Compound; Symmetry; System; observed; Theory; Remark; Result
Cl5CsSn2; I4/mcm; (001) biaxial strain, ε = +1%; -; DFT (PBE); -; "total energy per atom referenced to zero strain 0.305 meV/atom; mean in-plane stress σ_∥ (positive = tensile) 0.233 GPa"
B2O6ScY; R-3; (0001) biaxial strain, ε = +3%; -; DFT (r2SCAN); -; "hole effective mass (harmonic mean over directions) 1.809 m_0; total energy per atom referenced to zero strain 17.21 meV/atom; mean in-plane stress σ_∥ (positive = tensile) 8.840 GPa"
2H-MoTe2; -; uniaxial [11-20] strain of +0.5%; -; rev-vdW-DF2; -; "total energy per atom referenced to zero strain 0.213 meV/atom; σ_uniaxial (tensile > 0) 0.535 GPa"
Ga4AlAs5; Cm; -; -; DFT (PBE); -; hole effective mass (harmonic mean over directions) 0.076 m_0
Al4O8Sn; C2/m; +1.5% (001) biaxial strain, out-of-plane dimension fixed; -; rigid-ion Morse (force field); -; "total energy per atom referenced to zero strain 6.614 meV/atom; mean in-plane stress σ_∥ (positive = tensile) 6.726 GPa"
Pd; Fm-3m; -; volume = 14.75 Å³/atom (diffraction); DFT (PBEsol); -; mean atomic volume 14.6 Å³ per atom
BaO6SrZr2; P4/mmm; -; -; DFT (r2SCAN); -; "density ρ 5.738 g/cm3; average nearest-neighbor distance 2.259 Å"
1T-TiSe2; P-3m1; -2.4% biaxial strain in the (0001) plane; unstrained TiSe2 (P-3m1): volume = 21.80 Å³/atom (diffraction); r2SCAN+rVV10; -; mean atomic volume 21.3 Å³ per atom
SnSc2Te4; -; sheet; -; hybrid DFT (HSE06); -; electron affinity 4.43 eV
CoGeNi3Si3; Pm; external pressure of 6 GPa; -; DFT (LDA); -; theoretical band gap 0.00 eV
InTe; P-6m2; fixed InSe cell; unstrained InTe (I4/mcm): band gap = 0.22 eV (polycrystal, optical absorption); PBE+D3(BJ); doubtful: the gap is so narrow that the bands may be crossed or inverted; theoretical band gap 0.12 eV
γ-H2Mg; Pbcn; -; -; DFT (PBE); -; m_e* 0.52 m_0